[DFT-PBE] titanium monosilicide (Cmmm), +2% [010] uniaxial strain: cell length a = 3.621 Å, unit cell dimension b = 4.298 Å, c-axis length = 3.792 Å, mass density = 4.275 g/cm3, ⟨d_NN⟩ = 2.621 Å, shortest Si–X distance (X in the first shell) = 2.621 Å [experiment: unstrained TiSi (Pnma): density 4.32 g/cm³ (X-ray)]
[DFT-PBEsol] CuPbO₂ (P4mm), under 3 GPa pressure: cell length a = 3.868 Å, mass density = 9.269 g/cm3, ⟨d_NN⟩ = 2.059 Å, average distance from the Cu site to its 4 nearest neighbors = 1.942 Å
[DFT-PBE] InGaSb₂ (P3m1), under 6 GPa pressure: cell length a = 4.350 Å, c-axis length = 7.230 Å, mass density = 5.998 g/cm3, ⟨d_NN⟩ = 2.643 Å, average distance from the Sb site to its 4 nearest neighbors = 2.682 Å
[DFT-PBEsol] RhCd₂ (P4/mmm), +0.8% equibiaxial strain in (001): cell length a = 4.553 Å, c-axis length = 2.978 Å, mass density = 8.816 g/cm3, ⟨d_NN⟩ = 2.720 Å, shortest Cd–X distance (X in the first shell) = 2.720 Å, longest center-to-vertex distance in the Cd coordination polyhedron = 3.219 Å
[DFT-PBEsol] Sn₂ZrTiO₆ (P4/mmm): cell length a = 4.033 Å, c-axis length = 7.988 Å, mass density = 6.038 g/cm3, ⟨d_NN⟩ = 2.129 Å, shortest interatomic distance involving Sn = 2.754 Å
[DFT-PBE] Rb₂ScAgBr₆ (I4/mmm): cell length a = 7.815 Å, c-axis length = 11.04 Å, mass density = 3.955 g/cm3, ⟨d_NN⟩ = 2.931 Å
[DFT-PBEsol] cubic perovskite barium lead oxide: cell length a = 4.293 Å, mass density = 8.241 g/cm3, ⟨d_NN⟩ = 2.324 Å, shortest interatomic distance involving Pb = 2.146 Å [experiment: a = 4.273 Å (cubic perovskite), density 8.3 g/cm³ (perovskite)]
[DFT-PBEsol] Hf₃Zr₂O₁₀ (R-3m), +1.5% equibiaxial strain in (10-10): cell length a = 3.535 Å, c-axis length = 44.29 Å, mass density = 8.990 g/cm3, ⟨d_NN⟩ = 2.161 Å, shortest O–X distance (X in the first shell) = 2.155 Å, longest center-to-vertex distance in the O coordination polyhedron = 2.230 Å
[DFT-PBE] AgTe (Pnma), -3.6% biaxial strain in the (001) plane: cell length a = 19.38 Å, unit cell dimension b = 8.672 Å, c-axis length = 5.085 Å, mass density = 7.321 g/cm3, ⟨d_NN⟩ = 2.808 Å, shortest Te–X distance (X in the first shell) = 2.775 Å [experiment: AgTe (Pnma): a = 20.1, b = 8.882, c = 4.614 Å (diffraction, on the paper's own axes); unstrained AgTe (empressite, Pnma): density 7.51 g/cm³ (298 K)]
[DFT-PBE] Mg₆VMn₆ (C222): cell length a = 5.067 Å, unit cell dimension b = 8.961 Å, c-axis length = 9.677 Å
[DFT-PBEsol] MgZnPI (P3m1), +0.8% equibiaxial strain in (0001): cell length a = 4.309 Å, c-axis length = 6.997 Å, mass density = 3.654 g/cm3, ⟨d_NN⟩ = 2.450 Å, shortest Zn–X distance (X in the first shell) = 2.224 Å, longest center-to-vertex distance in the Zn coordination polyhedron = 2.224 Å
[DFT-PBE] Sc₅Ga₂N₇ (R-3m), +1% equibiaxial strain in (0001): cell length a = 3.198 Å, c-axis length = 53.12 Å, mass density = 4.896 g/cm3, ⟨d_NN⟩ = 2.229 Å, shortest N–X distance (X in the first shell) = 2.199 Å, longest center-to-vertex distance in the N coordination polyhedron = 2.263 Å
[DFT-PBEsol] ScAlN2 (C2/m), -2% uniaxial strain along [001]: cell length a = 10.06 Å, unit cell dimension b = 3.037 Å, c-axis length = 5.153 Å, mass density = 4.276 g/cm3, ⟨d_NN⟩ = 2.085 Å, shortest N–X distance (X in the first shell) = 2.059 Å
[DFT-PBEsol] InBN2 (R3m): cell length a = 3.044 Å, c-axis length = 15.50 Å, mass density = 6.154 g/cm3, ⟨d_NN⟩ = 1.699 Å, shortest N–X distance (X in the first shell) = 1.451 Å, longest center-to-vertex distance in the N coordination polyhedron = 1.834 Å
[DFT-PBE] TaNbAsP (Imm2): cell length a = 3.391 Å, unit cell dimension b = 3.415 Å, c-axis length = 11.61 Å, mass density = 9.381 g/cm3, ⟨d_NN⟩ = 2.564 Å, shortest As–X distance (X in the first shell) = 2.615 Å
[DFT-PBE] FeSi-type manganese silicide, +1% equibiaxial strain in (111): cell length a = 4.540 Å, mass density = 5.895 g/cm3, ⟨d_NN⟩ = 2.289 Å, shortest Si–X distance (X in the first shell) = 2.271 Å, longest center-to-vertex distance in the Si coordination polyhedron = 2.829 Å, (111) out-of-plane strain = -0.560 % [experiment: unstrained MnSi (B20 (FeSi type), P213): a = 4.548 Å; unstrained MnSi (cubic, P213): density 5.9 g/cm³]